Calculated properties

PBEsol+D3(BJ) run on ordered Ge0.75Si0.25O2 (Immm) (remark: doubtful: it includes the strain energy of another functional's geometry) finished: ΔHf = -1.99 eV atom⁻¹
LDA run on boron nitride (Fmm2), shear strain of +1.8% between the [001] and [010] directions finished: computed energy gap = 3.27 eV; vs experimental value: unstrained BN (phase not stated): band gap = 6.0 eV
GGA-PBEsol run on Cu2ZnIn2S5 (Cm) finished: ΔHf = -0.57 eV atom⁻¹
vdW-DF3-opt2 run on VCuPd2 (P4/mmm) (remark: doubtful: the cell and its end members may not have kept one structure) finished: ΔE_mix vs. P4/mmm VCu3 and P4/mmm VPd3 = -73.29 meV atom⁻¹
OFR2 run on BBaNaO3 (C2/m) finished: computed Eg^dir = 4.014 eV
GGA-PBEsol run on C2Hf (P6/mmm) finished: average DOS within approximately ±0.2 eV of the Fermi level = 0.279 states/eV per atom, mean carrier speed at the Fermi energy = 8.666 10⁵ m/s
GGA-PBEsol run on ordered Nb4Al0.5Ga0.5Ge (P422) finished: K0 = 185 GPa
r²SCAN run on Mg2ZnCd3Se4Te2 (Cm) finished: harmonic mean of the directional hole effective masses = 0.406 m_0, Γ-point frequency of the computational cell's topmost phonon branch = 307.8 cm⁻¹, ΔE_mix vs. P3m1 MgZn2Se2Te and P3m1 MgCd2Se2Te = 7.003 meV atom⁻¹
r²SCAN+SOC run on Ag3BiS4 (I-42m) finished: cell volume per atom = 24.9 Å^3/atom
r²SCAN run on Ba2O4V (I4/mmm), (100) biaxial strain, ε = +1% finished: net magnetization = 0.14 μ_B/atom
optPBE-vdW run on NbVW2 (P4/mmm) finished: computed energy gap = 0.00 eV
r²SCAN run on Be6ZnS2Se5 (R3m) finished: harmonic mean of the directional hole effective masses = 0.488 m_0
HSE06 run on In2La3Si (P-3m1) (remark: without LO-TO splitting) finished: highest-frequency Γ mode without LO–TO splitting = 187 cm⁻¹
revTPSS run on barium hexafluoroiridate(IV) (R-3m) finished: net magnetization = 0.12 μ_B/atom
HSE06 run on Mo2WRu3Ni6 (C2/m), -3.6% biaxial strain in the (001) plane finished: average DOS within approximately ±0.4 eV of the Fermi level = 0.531 states/eV per atom, strain energy = 63.40 meV atom⁻¹, average of the two in-plane principal stresses (tension taken as positive) = -24.64 GPa
PET-MAD-S 1.6 (machine-learned potential) run on ordered In0.5Ga0.5Sb (Pmc21) finished: K0 = 45 GPa
r²SCAN-L run on AsBGaSb (Cc) finished: electron effective mass = 0.28 m_0
r²SCAN run on ordered Cs0.25Li0.75Br (Pm-3m) (remark: doubtful) finished: harmonic mean of the directional hole effective masses = 0.767 m_0
GGA-PBEsol run on LaSc2In3N6 (P3m1) (remark: doubtful) finished: total (electronic + ionic) dielectric constant = 66.2
r²SCAN run on F5Fr2NbO (I4mm), uniaxial strain ∥ [100]: -3% finished: computed Eg^dir = 5.030 eV
PET-OMat-S (machine-learned potential) run on zincblende cadmium(II) telluride (F-43m), shear strain of +1.5% between the [001] and [110] directions (remark: without LO-TO splitting) finished: highest-frequency Γ mode without LO–TO splitting = 130 cm⁻¹; vs experimental value: unstrained CdTe (F-43m): highest zone-centre phonon = 141 cm⁻¹ (Raman scattering)
GGA-PBEsol run on yttrium hafnate (C2/m) finished: ΔHf = -3.60 eV atom⁻¹
PET-MAD-S 1.6 (machine-learned potential) run on BaPb3SSe5Sr2 (P1) finished: K0 = 46 GPa
GGA-PBEsol run on HfHgN2 (R-3m) finished: harmonic mean of the directional hole effective masses = 0.464 m_0, G_VRH = 47.82 GPa, E_VRH = 131.1 GPa, elastic stiffness coefficient c11 = 273.9 GPa, elastic stiffness coefficient c12 = 79.51 GPa
r²SCAN+SOC run on Al2InLaPt2 (P-3m1) finished: average DOS within approximately ±0.2 eV of the Fermi level = 0.464 states/eV per atom
GGA-PBEsol run on Au2CuIn2Sn (P-4m2) finished: min. optical phonon freq. at Γ (imag. as negative) = 34.37 cm⁻¹
PET-OMAD-S (machine-learned potential) run on AsGa2In3N4 (R3m) finished: cell volume per atom = 15.9 Å^3/atom
MACE-MPA-0 (machine-learned potential) run on AuCd (Pnma) finished: ΔHf = -0.17 eV atom⁻¹; vs experimental value: AuCd (Pm-3m): formation enthalpy = -37.8 kJ/mol
GGA-PBEsol run on ordered Ta0.5Nb1.5Au (Amm2), lattice parameters set to TaMo3Au2 values (remark: without LO-TO splitting) finished: highest-frequency Γ mode without LO–TO splitting = 258 cm⁻¹
r²SCAN run on InS3Sb (R3c) finished: harmonic mean of the directional hole effective masses = 0.766 m_0, elastic stiffness coefficient c11 = 56.02 GPa, elastic stiffness coefficient c12 = 37.83 GPa, elastic stiffness coefficient c13 = 12.44 GPa, elastic stiffness coefficient c33 = 41.69 GPa
r²SCAN run on Nb4Ta3 (I4/mmm), (001) biaxial strain, ε = -1.6% finished: lattice parameter a = 3.254 Å, lattice constant c = 23.55 Å, theoretical density = 12.18 g/cc, mean nearest-neighbour distance = 2.848 Å, smallest first-neighbour distance of tantalum = 2.850 Å, longest Ta–X distance (X = first-shell neighbor) = 2.854 Å
r²SCAN run on HfNbCr4 (F-43m), +1.5% biaxial strain in the (110) plane finished: cell volume per atom = 14.4 Å^3/atom